CaSn (space group Cmcm), (010) surface, 11.5 Å film; DFT (LDA); density of states within about 0.2 eV of the Fermi level 0.468 states/eV per atom
TiMo (space group Cmmm); DFT-PBE; density of states within about 0.2 eV of the Fermi level 1.075 states/eV per atom; mean Fermi velocity 4.943 10⁵ m/s
AuSbTe2 (space group R3m), (11-20) surface, 6.2 Å film; DFT-PBE; density of states within about 0.2 eV of the Fermi level 0.500 states/eV per atom
Fe (iron) (space group Fm-3m); r2SCAN+rVV10 (remark: doubtful); density of states within about 0.2 eV of the Fermi level 1.611 states/eV per atom; mean Fermi velocity 3.749 10⁵ m/s
C14 Laves phase NbFe2(10-10) (space group P63/mmc), film 8.1 angstroms in thickness; DFT (LDA); density of states within about 0.2 eV of the Fermi level 1.579 states/eV per atom; spin polarisation near the Fermi level -11.75 %; largest spin moment on one atom 2.032 μB
Hf2ZrC3(10-10) (space group P-3m1), film 11.3 angstroms in thickness; WC; density of states within about 0.2 eV of the Fermi level 0.458 states/eV per atom
TiNbRu2 (space group P4/mmm), (110) surface, 4.4 Å film; DFT-PBE; density of states within about 0.2 eV of the Fermi level 0.908 states/eV per atom
HfTi2NbN4 (space group C2/m); DFT-PBEsol; density of states within about 0.2 eV of the Fermi level 0.378 states/eV per atom
Cu (copper); DFT-PBEsol; density of states within about 0.2 eV of the Fermi level 0.285 states/eV per atom; mean Fermi velocity 11.33 10⁵ m/s
TiAu, (110) slab, thickness ~7 Å, Pd replacing the outermost Au atoms; DFT-PBEsol; density of states within about 0.2 eV of the Fermi level 1.172 states/eV per atom; spin polarisation near the Fermi level 17.14 %; largest spin moment on one atom 0.540 μB
Pd (palladium); DFT-PBEsol; density of states within about 0.2 eV of the Fermi level 2.141 states/eV per atom; mean Fermi velocity 2.955 10⁵ m/s
anti-NiAs-type niobium nitride(10-10), film 12.8 angstroms in thickness; r2SCAN+rVV10; density of states within about 0.2 eV of the Fermi level 0.347 states/eV per atom
Nb2CN (space group P-3m1); DFT-PBEsol; density of states within about 0.2 eV of the Fermi level 0.425 states/eV per atom; mean Fermi velocity 4.573 10⁵ m/s
HfIrSi2(100) (space group Pmn21), film 8.1 angstroms in thickness; DFT-PBEsol; density of states within about 0.2 eV of the Fermi level 0.445 states/eV per atom
L10 CoPt (space group P4/mmm), (110) surface, 3.8 Å film; DFT-PBEsol; density of states within about 0.2 eV of the Fermi level 1.549 states/eV per atom; spin polarisation near the Fermi level -74.43 %; largest spin moment on one atom 2.000 μB
W2GeSi3 (space group Amm2), (010) surface, 11.5 Å film; DFT-r2SCAN; density of states within about 0.2 eV of the Fermi level 0.478 states/eV per atom
FeCl2 (ferrous chloride) (space group R-3m), 2D slab, 1L; DFT (LDA); density of states within about 0.2 eV of the Fermi level 0.822 states/eV per atom; spin polarisation near the Fermi level -100 %; largest spin moment on one atom 3.389 μB
NbAl3 (niobium trialuminide), (100) slab, thickness ~8 Å, Ni replacing the outermost Al atoms; DFT-PBE; density of states within about 0.2 eV of the Fermi level 1.055 states/eV per atom
L12 Ni3Fe (space group Pm-3m), (111) surface, 8.2 Å film; vdW-DF-cx; density of states within about 0.2 eV of the Fermi level 0.866 states/eV per atom; spin polarisation near the Fermi level -67.76 %; largest spin moment on one atom 2.996 μB
Nb4CoSi(101) (space group P4/mcc), film 3.9 angstroms in thickness; AM05; density of states within about 0.2 eV of the Fermi level 1.066 states/eV per atom
TiMoN2 (space group P-3m1); revPBE (remark: doubtful); density of states within about 0.2 eV of the Fermi level 0.271 states/eV per atom; mean Fermi velocity 3.472 10⁵ m/s
CaSi2 (calcium disilicide), (11-20) slab, thickness ~8 Å, Ba replacing the outermost Ca atoms; DFT-PBE; density of states within about 0.2 eV of the Fermi level 0.347 states/eV per atom
CeCuSb2(100) (space group P4/nmm), film 8.7 angstroms in thickness; DFT-PBEsol (remark: doubtful); density of states within about 0.2 eV of the Fermi level 1.403 states/eV per atom
Cu2NiSn(100) (space group Ama2), film 8.6 angstroms in thickness; DFT-PBE; density of states within about 0.2 eV of the Fermi level 0.507 states/eV per atom
hcp nickel; DFT (LDA); density of states within about 0.2 eV of the Fermi level 1.959 states/eV per atom; mean Fermi velocity 1.990 10⁵ m/s; spin polarisation near the Fermi level -80.86 %; largest spin moment on one atom 0.559 μB [experiment: Ni (Fm-3m): ordered moment = 0.6 μB (for Ni, reduced to saturation at 0 K)]
Co3Ag(100) (space group Pmmn), film 6.2 angstroms in thickness; DFT-PBE; density of states within about 0.2 eV of the Fermi level 0.996 states/eV per atom; spin polarisation near the Fermi level -69.21 %; largest spin moment on one atom 1.780 μB
C54 titanium disilicide(010) (space group Fddd), film 4.1 angstroms in thickness; DFT-PBE; density of states within about 0.2 eV of the Fermi level 0.798 states/eV per atom
NiZnSn2(11-20) (space group P-3m1), film 8.3 angstroms in thickness; DFT-PBEsol; density of states within about 0.2 eV of the Fermi level 0.490 states/eV per atom
NbWS4 (space group Cm), sheet, 2 layers; DFT (LDA); density of states within about 0.2 eV of the Fermi level 0.462 states/eV per atom
B2 AlPd(110), film 4.3 angstroms in thickness; DFT-PBE; density of states within about 0.2 eV of the Fermi level 0.433 states/eV per atom
hcp silver (space group P63/mmc); WC; density of states within about 0.2 eV of the Fermi level 0.288 states/eV per atom; mean Fermi velocity 13.03 10⁵ m/s
TiW (space group Cmmm); DFT-r2SCAN; density of states within about 0.2 eV of the Fermi level 1.318 states/eV per atom; mean Fermi velocity 4.201 10⁵ m/s